Computed values

We ran DFT (r2SCAN) on triclinic Na$_2$CrV$_3$O$_8$ in P1 and found that its maximum local spin moment is 3.500 Bohr magnetons.
We ran PBE+U on CaEu2Al3Ge3 in P63/mmc and found that its maximum local spin moment is 6.720 Bohr magnetons.
We ran DFT (r2SCAN) on monoclinic CoMnFeO$_4$ in C2/c and found that its maximum local spin moment is 4.080 Bohr magnetons.
When CuPtCrF6 in P-31c is calculated with DFT (r2SCAN), the maximum local spin moment is 2.950 Bohr magnetons.
When rhombohedral Rb$_2$Co$_3$ZrF$_{12}$ in R-3m is calculated with PBE+U, the maximum local spin moment is 2.790 Bohr magnetons.
When rhombohedral Fe$_2$Co$_4$ZnSi in R-3m is calculated with DFT-PBEsol, the maximum local spin moment is 2.705 Bohr magnetons.
We ran DFT (r2SCAN) on monoclinic Rb$_2$Ca$_2$FeO$_4$ in C2/m and found that its maximum local spin moment is 3.650 Bohr magnetons.
When Mn2P2S3Se3 in Cm (-1.5% biaxial strain in the (001) plane, other dimensions held) is calculated with DFT (LDA), the maximum local spin moment is 4.382 Bohr magnetons, the strain energy is 4.043 meV/atom and the mean biaxial stress (tension positive) is -2.211 GPa. In experiments on unstrained MnPS1.5Se1.5 (alloy, layered rhombohedral, MnPSe3 type, R-3), the ordered moment is 4.37 μB (for Mn, 15 K, neutron magnetic PDF).
When tetragonal CuGe$_2$Sn$_3$O$_6$ in P4mm is calculated with DFT-PBE, the maximum local spin moment is 0.081 Bohr magnetons.
When rhombohedral manganese metagermanate in R3c (at 2.5 GPa) is calculated with DFT (r2SCAN) (remark: not the ground state), the maximum local spin moment is 4.519 Bohr magnetons. Measurements on MnGeO3 (orthopyroxene (enstatite type), Pbca) at ambient pressure find an ordered moment of 4.04 μB (for Mn, 4.2 K, second Mn sublattice, neutron diffraction).
When Ba2CoVO6 in P-3m1 is calculated with PBE+U, the maximum local spin moment is 0.000 Bohr magnetons.
We ran PW91 on tetragonal K$_2$NiO$_2$ in I4/mmm (-2.4% biaxial strain in the (001) plane) and found that its maximum local spin moment is 1.265 Bohr magnetons, its strain energy is 4.355 meV/atom and its mean biaxial stress (tension positive) is -1.508 GPa.
When Ba3ZnCrO6 in R-3c is calculated with DFT (r2SCAN), the maximum local spin moment is 2.080 Bohr magnetons.
We ran DFT-PBE on rhombohedral silver chromium diselenide in R3m and found that its maximum local spin moment is 2.834 Bohr magnetons. Experiment gives AgCrSe2 (R3m) an ordered moment of 2.7 μB (for Cr, neutron diffraction).
When Cs2Ni6O7 in Pnnm is calculated with DFT (r2SCAN), the maximum local spin moment is 1.610 Bohr magnetons.
We ran PBE+U on orthorhombic KNa$_2$Co$_2$O$_4$ in Fdd2 and found that its maximum local spin moment is 2.890 Bohr magnetons.
When tetragonal Rb$_5$Co$_2$FeO$_6$ in I-42d is calculated with DFT (r2SCAN), the maximum local spin moment is 3.820 Bohr magnetons.
When monoclinic BaSrV$_4$O$_8$ in P2$_1$ is calculated with DFT (r2SCAN), the maximum local spin moment is 1.880 Bohr magnetons.
We ran HSE03 on an atomically thin sheet of nickel oxide (+1.5% biaxial strain in its plane) (remark: doubtful: the cells may be in different spin or electronic states, so their differences needn't come from the stated change) and found that its maximum local spin moment is 1.252 Bohr magnetons.
When cubic lanthanum cobaltite (at 2.5 GPa) is calculated with WC (remark: doubtful), the maximum local spin moment is 1.369 Bohr magnetons.
We ran DFT-PBEsol on Fe2S3O12 in R-3 and found that its maximum local spin moment is 4.048 Bohr magnetons. As measured, Fe2S3O12 (monoclinic, P21/c) has an ordered moment of 4.52 μB (for Fe, 4.2 K, both Fe sites constrained equal, powder neutron diffraction).
We ran hybrid DFT (HSE06) on trigonal WV$_3$S$_4$Te$_4$ in P3m1 and found that its maximum local spin moment is 1.502 Bohr magnetons.
When monoclinic BaCoGaF$_7$ in C2 is calculated with DFT (r2SCAN), the maximum local spin moment is 2.760 Bohr magnetons.
We ran SCAN on NiAs-type manganese telluride and found that its maximum local spin moment is 4.136 Bohr magnetons. When MnTe (P63/mmc) is measured, the ordered moment is 5 μB (NiAs type, for Mn).
When orthorhombic lithium iron phosphate in Fdd2 (spins alternating (001) planes) is calculated with DFT-PBE, the maximum local spin moment is 3.302 Bohr magnetons and the energy difference E − E(FM start) is 6.50 meV per Fe atom. As measured, LiFePO4 (olivine, Pnma) has an ordered moment of 3.93 μB (single crystal, for Fe, 10 K, single-crystal neutron diffraction).
When monoclinic NaFeSn$_2$O$_6$ in C2/c (spins ferromagnetic) is calculated with PW91+U, the maximum local spin moment is 4.090 Bohr magnetons.
We ran DFT-PBE on orthorhombic PtCo$_2$As$_2$ in Ibam and found that its maximum local spin moment is 0.000 Bohr magnetons.
We ran DFT (LDA) on cubic perovskite rubidium manganese fluoride in Pm-3m (+3% uniaxial strain along [110], other dimensions held) and found that its maximum local spin moment is 4.018 Bohr magnetons and its uniaxial stress σ (positive in tension) is 3.493 GPa.
We ran DFT (r2SCAN) on rutile-type iron(II) fluoride and found that its maximum local spin moment is 3.409 Bohr magnetons. Experiment gives it an ordered moment of 4 μB (for Fe, 23 K).
When orthorhombic Y$_5$VCu$_5$ in Cmcm is calculated with DFT-PBE, the maximum local spin moment is 2.260 Bohr magnetons.
When an atomically thin sheet of NiClI (-0.5% biaxial strain in its plane) is calculated with vdW-DF2, the maximum local spin moment is 1.383 Bohr magnetons, the strain energy is 0.336 meV/atom and the average in-plane stress σ$_{2D}$ (+ tensile, − compressive) is -0.257 N/m.
We ran hybrid DFT (HSE06) on Ca2TiRuO6 in I4/m (on the lattice of Sr2TiRuO6) and found that its maximum local spin moment is 1.199 Bohr magnetons.